Computed values

According to r²SCAN+rVV10, Y<sub>2</sub>Cu<sub>7</sub>Al [P-4m2, No. 115] has a density of states N(E) averaged over approximately E<sub>F</sub> ± 0.4 eV of 0.489 states/eV per atom.
According to GGA-PBEsol, Mo<sub>2</sub>RhNi [I4/mmm, No. 139] has a density of states N(E) averaged over approximately E<sub>F</sub> ± 0.2 eV of 0.949 states/eV per atom and a ⟨v<sub>F</sub>⟩ of 3.506 10⁵ m/s.
In the lab, Ga2Te5 (I4/m) shows a smallest direct gap of 1.36 eV (film, optical absorption corrected for scattering). At the r²SCAN+D4 level, Ga<sub>2</sub>Te<sub>5</sub> [C2/m, No. 12] shows a computed minimum direct energy gap of 0.937 eV.
At the r²SCAN level, a neutral N interstitial in Mg7Au [Fm-3m] (64-atom cell) (remark: doubtful: the cell's symmetry or starting geometry may have kept it from a lower structure) shows a largest host-atom relaxation distance of 1.412 Å.
According to r²SCAN+rVV10, RhTeCl [C2/m, No. 12] (remark: doubtful) has a m<sub>e</sub>* of 0.47 m0.
At the r²SCAN-L level, Hf3Pt2Ag3 [P-62m] shows a density of states N(E) averaged over approximately E<sub>F</sub> ± 0.4 eV of 0.540 states/eV per atom.
According to r²SCAN, Os<sub>Fe</sub> in FeAl [Pm-3m, No. 221] (1 in 16) (remark: doubtful) has a density of states N(E) averaged over approximately E<sub>F</sub> ± 0.4 eV of 0.775 states/eV per atom, a spin polarization near the Fermi level of -63.11 %, a total spin magnetic moment of the cell of 17.11 μB and a largest single-site spin moment (m<sub>max</sub>) of 2.018 μB.
At the r²SCAN+SOC level, a neutral Pb vacancy (site 2 of 2) in Pb3Sn2S5 [Immm] (30-atom cell, from the pure elements) (remark: doubtful: it includes the strain energy of another functional's geometry) shows an E<sub>f</sub> of 1.01 eV.